| Formula | Symmetry | Case | Method | Result | measured |
|---|---|---|---|---|---|
| AlSnTe3 | P-31m | - | SCAN | computed direct band gap 0.936 eV | - |
| SrSn2N2 | R-3m | - | optB86b-vdW | V/N 19 Å3/atom | - |
| CsK2O8P2Sc | P-3m1 | -1.2% axial strain in the [11-20] direction | PET-OMAD-S (machine-learned potential) | V/N 15 Å3/atom | unstrained CsK2O8P2Sc (P-3m1): volume = 14.72 Å³/atom (293 K, diffraction) |
| I3RbZn | Cmc21 | - | HSE06 hybrid DFT | computed band-gap energy 4.2 eV | - |
| AuGeS2Se | C2/m | - | rVV10 | formation energy per atom -0.2 eV atom⁻¹ | - |
| OsTi3 | Immm | - | MACE-MPA-0 (machine-learned potential) | formation energy per atom -0.4 eV atom⁻¹ | - |
| zirconium orthogermanate | Cmmm | +0.8% equibiaxial strain in (010) | DFT (PBEsol) | V/N 11 Å3/atom | unstrained ZrGeO4 (I41/a): volume = 10.41 Å³/atom (diffraction) |
| Cu2MgSiSeSTe2 | Cm | - | TASK | computed band-gap energy 1.7 eV | - |
| HfS4Se4Sn2Ti | P1 | - | vdW-DF3-opt2 | electronic density of states near the Fermi level (within about 0.4 eV) 0.269 states/eV per atom; mixing enthalpy with respect to Cm TiSnS2Se2 and Cm HfSnS2Se2 2.428 meV per atom | - |
| Cu5MoNbTi | P4/mmm | - | DFT (PBEsol) | V/N 13 Å3/atom | - |
| CNVZr | R3m | - | MS1 | V/N 11 Å3/atom | - |
| In2N4ScY | C2/m | +1.2% equibiaxial strain in (001) | r2SCAN meta-GGA | V/N 13 Å3/atom | - |